| compound | space group | theory | result | experimental value |
|---|---|---|---|---|
| barium neptunium oxide Ba2Np2O7 | Imma, no. 74 | r2SCAN meta-GGA | net spin moment (with spin-orbit coupling) 3.76 μB per formula unit | - |
| C11H17NO3 | P1 | r²SCAN+rVV10 | volume 8.3 Å³/atom | volume = 8.79 Å³/atom (150 K, diffraction) |
| Nb-V-Al compound Nb12VAl3 | Pmmm, no. 47 | r2SCAN meta-GGA | states at the Fermi level per eV per atom of its element (Nb 4d) 1.11; states at the Fermi level per eV per atom of its element (V 3d) 0.94; states at the Fermi level per eV per atom of its element (Al 3p) 0.29 | - |
| C2H9FeNO7P2 | P-1, no. 2 | r²SCAN+U+rVV10 | bulk over shear modulus 1.95; longitudinal sound speed 5.29 km/s; transverse sound speed 2.92 km/s; mean sound speed 3.26 km/s; Debye temperature 468 K; minimum lattice thermal conductivity 1.4 W/(m K) | - |
| barium palladium gold nitride Ba8PdAu2N | Cmmm, no. 65 | r2SCAN meta-GGA | electrons per atom (filled shells, N 2p) 4.8; band centre from the Fermi level (filled shells, N 2p) -1.96 eV | - |
| Hf2TiNi4Ge4 | Immm | r2SCAN meta-GGA | reflectance (450 nm) 46 %; reflectance (550 nm) 49 %; reflectance (633 nm) 52 %; reflectance (650 nm) 52 % | - |
| MnTeS | P3m1, no. 156 | r²SCAN+rVV10 | states at the Fermi level 0.36 per eV per atom | - |
| calcium hafnium zinc antimonide CaHfZnSb3 | P21/m, no. 11 | r²SCAN+rVV10 | interband ε2 (3 eV) 15; interband ε2 (5 eV) 8.8 | - |